formula & space group & system & functional & result & experiment \\
\hline
NbW2Mo3 intermetallic & C2/m, monoclinic & +0.8% (001) biaxial strain & PBE & DOS within ~0.2 eV of EF 0.485 states/eV per atom & - \\
Cd3Hg2S3Se2 & R3m, rhombohedral & -1.5% (0001) biaxial strain & PBE & mean atomic volume 27.3 Å3/atom & - \\
Heusler MgPd2In & - & - & PBEsol & lowest optical phonon frequency at Γ (imaginary shown as negative) 111.5 cm⁻¹ & - \\
KMoIn2F6 & Fm-3m & - & PBE & conduction-band effective mass 0.52 m_0 & - \\
Co2Al5 intermetallic & P63/mmc, hexagonal & +3% (0001) biaxial strain & r²SCAN & mean atomic volume 14.1 Å3/atom & unstrained Co2Al5 (P63/mmc): volume = 13.67 Å³/atom (diffraction) \\
zinc-blende InP & F-43m & - & LDA & bulk modulus K 71 GPa & bulk modulus = 72.47 GPa \\
B3AsSb2 & I-4m2, tetragonal & - & AM05 & mean atomic volume 16.7 Å3/atom & - \\
Hf5CN4 & R-3m & +1% uniaxial strain along [0001] & PBEsol & mean transverse strain ε_trans -0.275 % & - \\